First-principles data

half-Heusler PtTiGe | DFT (LDA) | average electron effective mass 0.51 m₀
rhombohedral AuNCO in R-3, No. 148, same cell size and shape as AgNCO | HSE06+D3(BJ) | theoretical lowest direct band-gap energy E_dir 2.822 eV
orthorhombic PtNp in Cmcm, No. 63, (001) biaxial strain, ε = +2% | PET-OMat-S (machine-learned potential) | elastic strain energy 3.287 meV/atom | average in-plane stress (tensile positive) 1.213 GPa
monoclinic C6H9BrN2S2 in C2/c, No. 15 | PBEsol+D3(BJ) (remark: doubtful) | directionally averaged hole effective mass (harmonic mean) 8.004 m₀
orthorhombic MoW2Ge2Si4 in Fmm2, No. 42 | DFT (LDA) | density of states within about 0.2 eV of the Fermi energy 0.123 states/eV per atom
monoclinic In4Cu3 in C2/m, No. 12 | SevenNet-0 (machine-learned potential) | bulk modulus B0 68 GPa
tetragonal VZnAgO4 in I-4, No. 82 | DFT-HSE06 | atomic volume 15.7 Å^3/atom
tetragonal Au5Si3 in P4/mmm, No. 123 | r²SCAN+SOC | theoretical band gap 0.00 eV
tetragonal AuV in P4/mmm, No. 123, +3% strain along the [001] axis, no transverse cell relaxation | PBEsol+DMFT | theoretical band gap 0.00 eV
tetragonal Sn3Cd5 in P4/mmm, No. 123 | MS2 | density of states within about 0.2 eV of the Fermi energy 0.390 states/eV per atom
tetragonal SnIr6Hf in P4/mmm, No. 123 | DFT-r2SCAN | formation enthalpy -0.46 eV atom⁻¹
orthorhombic ordered Ba0.5Sr0.5Se0.75Te0.25 in Pmmm, No. 47, (001) biaxial strain, ε = -2% | DFT-HSE06 | atomic volume 34.7 Å^3/atom
tetragonal TiHfGe in P4/nmm, No. 129 | DFT-r2SCAN | atomic volume 17.6 Å^3/atom
rhombohedral Zn17Y2 in R-3m, No. 166, (0001) biaxial strain, ε∥ = +2.4%, ε⊥ = 0 | BEEF-vdW | optical reflectance for 589 nm light 72.69 % | n at 589 nm 3.112 | k at 589 nm 5.355 | n at 193 nm 0.259 | k at 193 nm 1.905
L10 PtNi in P4/mmm, No. 123, (100) biaxial strain, ε = +1.2% | DFT-PBEsol | total magnetic moment per atom 0.49 μ_B/atom; vs lab value: unstrained Ni0.5Pt0.5 (alloy, Fm-3m): saturation moment per atom 0.22 μB (average moment per atom)
PbSnO3 in R-3 | DFT-r2SCAN | bulk modulus B0 36 GPa